Calculated properties

r²SCAN run on TiNiGe (P-62m, no. 189) finished: formation energy = -0.67 eV/atom
rVV10 run on C6H4F4Br2As2 (P-1, no. 2) finished: calculated smallest direct gap = 2.186 eV
r2SCAN+rVV10 run on C12H12N2Te2 (P-1, no. 2), -1.5% axial strain in the [001] direction finished: electron effective mass = 1.32 m_e
GGA-PBEsol run on Si5C (P2/m, no. 10), -0.75% (001) biaxial strain finished: volume = 16.1 Å³/atom
GGA-PBEsol run on Hg3Zn4Te7 (R3m, no. 160), R3m site ordering, fraction of unlike pairs = 29% finished: volume = 30.7 Å³/atom
HSE run on Ti8SnGeN4O2 (Imm2, no. 44), -2.4% (001) biaxial strain finished: density of states within about 0.4 eV of the Fermi level = 0.382 states/eV per atom
PET-OMAD-S+D3(BJ) (machine-learned potential) run on CHN (I4mm, no. 107), 4 GPa finished: volume = 9.5 Å³/atom
r2SCAN+D3(BJ) run on C4Br4S3 (P-1, no. 2), 3 GPa finished: electron effective mass = 1.16 m_e
N12-SX run on Se2S (P1, no. 1) finished: calculated smallest direct gap = 2.533 eV
HSE run on LiLa2FeO6 (R-3, no. 148), -1.5% axial strain in the [0001] direction (remark: not the ground state) finished: electron effective mass = 1.58 m_e
r²SCAN run on CrMnAs2 (Pmn21, no. 31), +1% (100) biaxial strain finished: calculated band gap = 0.00 eV
GGA-PBEsol run on AgSc4AlSe8 (P-42m, no. 111) finished: elastic constant C13 = 21.04 GPa, elastic constant C33 = 27.30 GPa, elastic constant C44 = 2.31 GPa, Poisson's ratio (Hill average) = 0.418, longitudinal speed of sound in a polycrystal = 2.684 km/s, transverse speed of sound in a polycrystal = 1.009 km/s
r²SCAN run on L21 ScCo2Sn finished: density of states within about 0.4 eV of the Fermi level = 0.578 states/eV per atom, spin polarisation near the Fermi level = -3.70 %, largest spin moment on one atom = 0.889 μB, orbital moment of the most magnetic element = 0.028 μB [measured: ordered moment = 0.55 μB (for Co, magnetization at 5 K)]
HSE run on Si3Ge5 (R3m, no. 160), +1.5% (0001) biaxial strain finished: volume = 22.3 Å³/atom
r2SCAN-L run on Fe2Pt (P-3m1) finished: calculated band gap = 0.00 eV
HSE run on Sn3Si3C4Ge2 (P3m1, no. 156), 2 GPa finished: density of states within about 0.4 eV of the Fermi level = 0.113 states/eV per atom
vdW-DF2 run on WCo2Rh (I4/mmm, no. 139), 5 GPa finished: density of states within about 0.4 eV of the Fermi level = 1.407 states/eV per atom, largest spin moment on one atom = 0.661 μB
PET-OMat-S (machine-learned potential) run on Ba4Ir4Ga2SiGe (I4mm, no. 107) (remark: without LO-TO splitting) finished: highest zone-center phonon = 373 cm-1
PET-MAD-S 1.6 (machine-learned potential) run on Sb3N5 (C2/c, no. 15) finished: volume = 17.5 Å³/atom
GGA-PBEsol run on ZrIr2Co (P4/mmm, no. 123), -2.4% (100) biaxial strain (remark: doubtful: the average over energy may be far from the value at the Fermi level itself, and can even change the other way) finished: density of states within about 0.2 eV of the Fermi level = 0.864 states/eV per atom
r2SCAN+rVV10 run on VSn3S2Se6 (P2/m, no. 10) finished: volume = 24.1 Å³/atom
HSE run on MnCoAl4O8 (F-43m) (remark: not the ground state) finished: magnetic moment = 0.57 μB/atom
r²SCAN run on In4PAs2Sb (I-4, no. 82) finished: formation energy = -0.33 eV/atom
r²SCAN run on Cs2MgGe (Cmcm, no. 63), at the lattice parameters of Cs2MgPb finished: calculated band gap = 0.15 eV